Simulation summary

Within DFT (r2SCAN), Sc2AsN (P4/mmm) is found to have a calculated band gap Eg of 0.00 eV.
PbZn3TeS3 (#6) was studied in r²SCAN50, where its calculated band gap Eg equals 4.28 eV.
wurtzite magnesium telluride was studied in B1WC, where its calculated band gap Eg equals 3.29 eV. Experiment gives it a band gap of 3.49 eV (β, wurtzite, direct).
Within DFT (PBEsol), vanadium aluminium carbide MAX phase (-2% uniaxial deformation along [11-20]) is found to have a calculated band gap Eg of 0.00 eV. Experimentally, unstrained V2AlC (MAX phase, P63/mmc) has a band gap of 0 eV (a metal, no gap).
CaSnSeTe (#25) was studied in hybrid DFT (HSE06), where its calculated band gap Eg equals 0.50 eV.
Within HISS+SOC, Mg4SnSe2Te3 (#160) (+1% (0001) biaxial strain) is found to have a calculated band gap Eg of 0.46 eV.
Within DFT (r2SCAN), BaCoAsO6 (#149) (keeping the BaRhAsO6 lattice) is found to have a calculated band gap Eg of 0.39 eV.
Within DFT (r2SCAN), MgLaY (#107) (+2.25% shear, axes [110] and [001]) is found to have a calculated band gap Eg of 0.00 eV.
NbRuSi (#187) (biaxially strained by +3% in the (10-10) plane, cell otherwise fixed) was studied in hybrid DFT (HSE06), where its calculated band gap Eg equals 0.00 eV. In the lab, unstrained NbRuSi (TiFeSi type, oI36, Ima2) shows a band gap of 0 eV (a metal, no gap).
Within hybrid DFT (HSE06), MnGa4 (#229) (under 8 GPa pressure) is found to have a calculated band gap Eg of 0.00 eV. Experiment gives MnGa4 (Im-3m) at ambient pressure a band gap of 0 eV (a metal, no gap).
Fr2Li3I4Br (C2/m) was studied in hybrid DFT (HSE06), where its calculated band gap Eg equals 4.72 eV.
Within hybrid DFT (HSE06), Ti3RhAl3Sn2 (#189) (keeping the Sc3RhAl3Sn2 lattice) is found to have a calculated band gap Eg of 0.00 eV.
Within hybrid DFT (HSE06), Mg2La (#227) (keeping the Mg2Y lattice) is found to have a calculated band gap Eg of 0.00 eV. Experimentally, unstrained Mg2La (C15, Fd-3m) has a band gap of 0 eV (a metal, no gap).
BaSrBi2S5 (#8) (+3.6% shear, axes [100] and [010]) was studied in TASK, where its calculated band gap Eg equals 2.11 eV.
NbPdS2 (#187) was studied in LDA+SOC, where its calculated band gap Eg equals 0.00 eV.
Within DFT (PBEsol), SnGe6C (P3m1) (+1.5% uniaxial strain along [0001]) is found to have a calculated band gap Eg of 0.00 eV.
Within r²SCANh, MgZn6Te7 (#160) is found to have a calculated band gap Eg of 2.38 eV.
AISe (#166) (+0.75% uniaxial deformation along [1-100]) was studied in hybrid DFT (HSE06) (remark: doubtful), where its calculated band gap Eg equals 0.61 eV. When unstrained AgInSe2 (I-42d) is measured, the band gap is 1.2 eV.
LiRuF6 (#148) was studied in hybrid DFT (HSE06), where its calculated band gap Eg equals 3.60 eV.
Within hybrid DFT (HSE06), Zn2SnGeN4 (#82) (-1% uniaxial deformation along [001]) is found to have a calculated band gap Eg of 2.03 eV.
rutile TiO2 (P42/mnm) (+1.8% shear strain between [110] and [001]) was studied in hybrid DFT (HSE06), where its calculated band gap Eg equals 3.39 eV. In experiments on unstrained TiO2 (rutile, P42/mnm), the band gap is 3.02 eV (indirect).
Within DFT (r2SCAN), cadmium gallium oxide (#227) (keeping the CdIn2O4 lattice) is found to have a calculated band gap Eg of 1.23 eV.
LiIrS2 (#164) was studied in DD-r²SCANH, where its calculated band gap Eg equals 1.92 eV.
Within DFT (PBEsol), Sn7Ge3Si2 (#156) is found to have a calculated band gap Eg of 0.00 eV.
Within LAK, GaAl3P3As (#160) is found to have a calculated band gap Eg of 2.17 eV.
LiCuHfBr6 (R3) (+0.75% shear strain between [1-100] and [0001]) was studied in rVV10, where its calculated band gap Eg equals 1.77 eV.
PdAu2In (#123) was studied in HSEsol, where its calculated band gap Eg equals 0.00 eV.
Ti2Ta2Mn (#69) was studied in BLYP, where its calculated band gap Eg equals 0.00 eV.
Within hybrid DFT (HSE06), Zr3Ti3SiAs2 (#189) is found to have a calculated band gap Eg of 0.00 eV.
Within vdW-DF-C09, TaOCl2Br (#12) is found to have a calculated band gap Eg of 2.57 eV.
Ge3O4 (#14) was studied in hybrid DFT (HSE06), where its calculated band gap Eg equals 3.58 eV.
Al3PAsSb (#8) was studied in DFT (PBEsol), where its calculated band gap Eg equals 0.76 eV.